First-principles data

r²SCAN predicts that Gd4Si3S12 [P21/c] has a K0 of 36 GPa.
r²SCAN gives diaspore (AlO(OH)) [Pnma] a K0 of 155 GPa. In experiments on AlO(OH) (Pnma), the bulk modulus is 145.3 GPa (ultrasonics by Haussühl).
r²SCAN predicts that Sr2Pd3 [Cmce] has a K0 of 66 GPa.
r²SCAN gives BeGa2O4 [P21/m] a K0 of 161 GPa.
r2SCAN+rVV10 predicts that CrSiS3 [R-3] has a K0 of 43 GPa.
r2SCAN+U predicts that Ni5O6 [C2/m] has a K0 of 165 GPa.
r2SCAN+rVV10 gives Bi16FeGe16Te47 [P1] a K0 of 23 GPa.
r²SCAN predicts that MAX-phase V2GeC has a K0 of 196 GPa. When it is measured, the bulk modulus is 165 GPa (MAX phase).
r2SCAN+rVV10 predicts that SrCuGe3 [I4mm] has a K0 of 75 GPa.
r²SCAN predicts that ScIn3O6 [Ia-3] has a K0 of 170 GPa.
r2SCAN+U gives VBO4 [I-4] a K0 of 21 GPa.
r2SCAN+rVV10 gives AgCd2InS4 [Cm] a K0 of 59 GPa.
r²SCAN predicts that CoAl4 [Imma] has a K0 of 110 GPa.
r²SCAN gives CaPr2Ta2N6 [I4/mmm] a K0 of 149 GPa.
r²SCAN gives La12Ni6Au [Im-3] a K0 of 42 GPa.
r²SCAN gives ordered Mg0.25Cd0.25Zn0.5Te [I-42m] a K0 of 44 GPa.